Calculated properties

Within LAK, orthorhombic CsCdAuS₂ (Cmme) is found to have a mean atomic volume of 30.1 Å3/atom. In the lab, it shows a volume of 27.93 Å³/atom (diffraction). α-molybdenum trioxide (Pnma) (lattice parameters and atomic positions from r2SCAN+rVV10) was studied in PBE0 (remark: it relaxed far from the starting structure), where its calculated direct band gap equals 4.98 eV. In experiments on MoO3 (orthorhombic alpha-MoO3, Pnma), the smallest direct gap is 3.2 eV (nanostructure, diffuse reflectance spectroscopy). orthorhombic Ba₃GeS₅ (Pnma) (lattice parameters and atomic positions from r2SCAN+rVV10) was studied in r2SCAN0, where its calculated direct band gap equals 4.22 eV. Experiment gives it a band gap of 3.0 eV (orthorhombic, single crystal). Within revPBE+D3, wurtzite cadmium sulfide is found to have a low-frequency dielectric constant of 9.1. Measurements on it find a static permittivity of 9.4. Within r2SCAN meta-GGA, covellite CuS (P63/mmc) is found to have a unit-cell edge length a of 3.775 Å and a cell parameter along the c axis of 16.375 Å. When it is measured, a = 3.792, c = 16.342 Å (295 K, diffraction). Within r2SCANh, monoclinic CASN (Cc) (r²SCAN-relaxed geometry) is found to have a calculated electronic band gap of 4.60 eV. Measurements on CaAlSiN3 (alloy, Cmc21) find a band gap of 5.0 eV. Within r2SCAN meta-GGA, TbB4 (P4/mbm) is found to have an elastic tensor component C44 of 117 GPa and an elastic tensor component C66 of 141 GPa. antifluorite magnesium silicide was studied in optB88-vdW (remark: without LO-TO splitting), where its highest Γ-point phonon frequency equals 270 1/cm. In experiments on Mg2Si (Fm-3m), the highest zone-centre phonon is 267 cm⁻¹ (at 300 K).